crystal, symmetry, system, measured, functional, remark, result
TbFeO3, R3c, -, TbFeO3 (Pnma): formation enthalpy = -1384 kJ/mol (compiled experimental thermochemistry), r²SCAN+U, -, energy of formation -2.84 eV per atom
orthorhombic WOF3, "P212121, orthorhombic", -, -, r²SCAN+U, -, free path beyond which half of the heat is carried at 300 K by the Boltzmann equation in r2SCAN+U 20.1 nm; share of the heat-carrying phonons' scattering that is by four-phonon collisions at 300 K by the Boltzmann equation in r2SCAN+U 12.7 %
sulvanite-type Cu3VTe4, -, temperature: 300, -, "derived from AMSET without the carriers' screening of phonons (r²SCAN's bands fitted to HSE06's, with spin-orbit coupling), and from the phonons' Boltzmann equation (r²SCAN+rVV10)", -, peak figure of merit with electrons at 600 K for the lattice scaled from 300 K 0.72
cubic Ra2LuNbO6, "Fm-3m, cubic", -, -, PBE0, -, computed band gap 5.34 eV
monoclinic Tl2MgSiTe4, "C2/c, monoclinic", temperature: 300, -, "Boltzmann equation in PET-MAD, on a structure that the potential relaxed and DFT didn't", -, "mean width of the phonons, as a share of their frequency, at 300 K by the Boltzmann equation in a learned potential 13.54 %"
GaSb, Pbcm, -, -, r²SCAN+rVV10, -, width of the hyperbolic range of photon energy 0.00 eV; chroma C* 1; lightness L* 83; redness a* 0.00; yellowness b* -1; least plasma energy over polarisations 0.97 eV
monoclinic NaW2O4I4Cl, "Cc, monoclinic", -, -, r²SCAN+rVV10, -, volume 24.8 Å³ per atom
rhombohedral Sc6TeO12, "R-3, rhombohedral", -, -, HSE, -, computed least direct gap 5.47 eV
KV3O6(SeO3)2, Cm, -, "KV3O6(SeO3)2 (P63): volume = 13.91 Å³/atom (298 K, diffraction)", r²SCAN, -, volume 15.8 Å³ per atom
cubic AcAs, "Fm-3m, cubic", "temperature: 900, bands: hse06, carriers: electrons, doping: 19", -, "AMSET without the carriers' screening of phonons (r²SCAN's bands fitted to HSE06's, with spin-orbit coupling)", -, mobility of electrons at 900 K by AMSET 44 cm²/(V s); mobility of electrons at 900 K by AMSET along the second-best axis 44 cm²/(V s); share of polar phonons in the pure crystal's scattering of electrons at 900 K 96 %; rate at which polar phonons scatter electrons in the pure crystal at 900 K 168.6 per ps; mobility with 10¹⁹ electrons per cm³ at 900 K by AMSET 44 cm²/(V s); conductivity with 10¹⁹ electrons per cm³ at 900 K by AMSET 141 S/cm
BaSr3Mn4O12, R-3m, -, -, r²SCAN, -, largest atomic moment 2.40 μB; magnetisation 0.00 T; lead of parallel spins over the best other order -102 meV per magnetic atom
cubic TaVRe2, "Fm-3m, cubic", -, -, "r²SCAN, for the best-conducting or the mean polarisation", above a zero of ε1 at 0.36 eV that is too damped to count, energy of the lowest plasmon for the best-conducting or the mean polarisation 16.29 eV